First-principles data

Calculations on Mn2Pb3Se3Te2 (R-3m) with DFT-PBEsol yield a density of states N(E) averaged over approximately EF ± 0.2 eV of 0.103 states/eV per atom, a spin polarization ratio near the Fermi energy of -38.27 % and a largest on-site spin moment of 4.318 μ_B.
Calculations on Au3Ga (R3) with DFT-PBEsol yield a cell volume per atom of 17.0 Å^3/atom.
With rMGGAC, we obtain for Ag2MgZn (P4/mmm) (at the lattice parameters of MgAg2Sn) (remark: doubtful) a ⟨vF⟩ of 11.82 10⁵ m/s.
Calculations on C6H10Cl4N4Pt (P-1) (under an applied pressure of 1.5 GPa) with r²SCAN+D3(BJ) yield a cell volume per atom of 11.3 Å^3/atom. When C6H10Cl4N4Pt (P-1) at ambient pressure is measured, the volume is 12.77 Å³/atom (293 K, diffraction).
With DFT-r2SCAN, we obtain for LiLa2NbO6 (P21/c) a cell volume per atom of 12.9 Å^3/atom.
With DFT-r2SCAN, we obtain for BNiTa (Cmcm) (under an applied pressure of 4 GPa) a density of states N(E) averaged over approximately EF ± 0.2 eV of 0.320 states/eV per atom.
Calculations on CoMoRu (P6_3/mmc) with DFT (LDA) yield a density of states N(E) averaged over approximately EF ± 0.2 eV of 0.699 states/eV per atom.
With DFT-PBEsol, we obtain for C2Si3 (Imma) (under an applied pressure of 1.5 GPa) (remark: doubtful) a density of states N(E) averaged over approximately EF ± 0.2 eV of 0.218 states/eV per atom.
Calculations on AgI4 (C2/m) with r²SCAN+D3(BJ) yield a mass density of 4.925 g/cm³, a mean nearest-neighbour distance of 2.821 Å, a unit-cell edge length a of 7.828 Å, a cell parameter along the b axis of 15.40 Å, a lattice constant c of 7.059 Å and an interaxial angle β in the conventional cell of 102.8 degrees.
With PET-OMat-S (machine-learned potential), we obtain for Co3Ni4 (R3) (+4.5% shear strain between [1-100] and [0001]) a strain energy Es of 6.033 meV per atom and a σ_shear of 4.047 GPa.
With DFT-PBEsol, we obtain for Sc6IrCo (I4/mmm) a theoretical bandgap of 0.00 eV.
Calculations on C7H6N4S (P-1) (under an applied pressure of 1 GPa) with PET-OMat-S+D3(BJ) (machine-learned potential) (remark: without LO-TO splitting) yield a highest optical phonon frequency at Γ of 3084 1/cm.
Calculations on In2S8Zn5 (I-4m2) (under uniaxial strain of -1.6% in the [110] direction) with DFT-HSE06 yield a mean strain normal to the load axis of 0.606 %.
With HISS, we obtain for BH2N (P4_32_12) (under an applied pressure of 1.5 GPa) a theoretical bandgap of 6.67 eV.
Calculations on KClF6 (R-3m) (+1.6% biaxial strain in the (11-20) plane, other dimensions held) with DFT-r2SCAN (remark: doubtful) yield an orientationally averaged effective hole mass (harmonic average) of 4.239 m_e.
With DFT-r2SCAN, we obtain for UAl2 (Fd-3m) (+2% uniaxial strain along [001]) a density of states N(E) averaged over approximately EF ± 0.2 eV of 1.417 states/eV per atom, a spin polarization ratio near the Fermi energy of 61.33 % and a largest on-site spin moment of 2.550 μ_B.
With DFT-PBEsol, we obtain for Al2La3O9Ti (P-3m1) (+3% biaxial strain parallel to (11-20)) a cell volume per atom of 11.5 Å^3/atom.
Calculations on AlGaN2 (Cm) with MACE-MPA-0 (machine-learned potential) yield an E_f of -1.00 eV/atom.
Calculations on Ta2WCo9 (R3m) with MACE-MPA-0 (machine-learned potential) yield a bulk elastic modulus of 243 GPa.
With DFT-PBEsol, we obtain for K2NiF4-type Ba2O4Zr (under uniaxial strain of +2% in the [001] direction) a median optical transition energy of 7.988 eV, a strain energy Es of 3.087 meV per atom and an applied uniaxial stress (σ > 0 for tension) of 3.100 GPa.
With DFT-r2SCAN, we obtain for Au2AgSn4 (R-3m) (at 6 GPa) a cell volume per atom of 22.5 Å^3/atom.
With PBEsol+SOC, we obtain for IrRb4S4 (C2/m) (at the lattice parameters of Cs4IrS4) a net spin moment of 0.31 μ_B/atom.
With DFT-r2SCAN, we obtain for In2NiPd (Pmm2) ((001) biaxial strain, ε∥ = +1%, ε⊥ = 0) a theoretical bandgap of 0.00 eV.
Calculations on Fe4CoGa5 (P4/mmm) (+2% biaxial strain in the (001) plane, other dimensions held) with BEEF-vdW yield a density of states N(E) averaged over approximately EF ± 0.2 eV of 1.016 states/eV per atom, a spin polarization ratio near the Fermi energy of -69.27 % and a largest on-site spin moment of 0.861 μ_B.